| Crystal | Symmetry | Case | experiment | Functional | Calculated electronic band gap [eV] |
|---|---|---|---|---|---|
| In<sub>2</sub>Ga<sub>4</sub>As<sub>5</sub>Sb | No. 156 | - | - | rMGGAC | 0.0 |
| Pd<sub>3</sub>Zn<sub>2</sub>Sr | No. 191 | - | - | HSE06 | 0.0 |
| Mo2Pb3Sb | Fmm2 | on the lattice of Mo2Sn3Sb | - | HSE06 | 0.0 |
| HgZnS<sub>2</sub> | No. 122 | - | - | r2SCAN | 1.0 |
| InMn | No. 191 | uniaxially strained by -2% along [11-20] | - | HSE06 | 0.0 |
| orthorhombic SiS2 | Ibam | - | - | HSE06+D3(BJ) | 3.9 |
| Si3Ge7 | R3m | +2% biaxial strain in the (0001) plane | - | B1WC | 0.8 |
| Cs3Ag3Sb2 | R-3m | - | - | LDA | 1.3 |
| SrHgF4 | P4/mmm | 1 + 1 superlattice | - | HSE06 | 4.2 |
| Al<sub>2</sub>In<sub>3</sub>Sb<sub>2</sub>As<sub>3</sub> | No. 160 | uniaxially strained by +1% along [1-100] | - | HSE06 | 0.2 |
| Ca<sub>5</sub>AsP<sub>7</sub> | No. 8 | - | - | r2SCAN | 1.4 |
| RbGeSbBr6 | P312 | +2% uniaxial strain along [0001] | - | HSE06 | 3.4 |
| Ga4PAs2Sb | R3m | - | - | HSE06 | 0.4 |
| SnInSb | No. 186 | uniaxially strained by -2.4% along [0001] | - | HSEsol+SOC | 0.0 |
| ZrSe2 | P63/mmc | - | ZrSe2 (phase not stated): band gap 1.2 eV (single crystal, 298 K, indirect, E perpendicular to c, optical transmission) | HSE06+D3(BJ) | 0.4 |
| Zn<sub>3</sub>MgTe<sub>4</sub> | No. 215 | (110) in-plane biaxial strain of +1.5% | unstrained Zn3MgTe4 (alloy, F-43m): band gap 2.4 eV (UV-vis-NIR transmittance) | GW (G0W0@PBE) | 2.0 |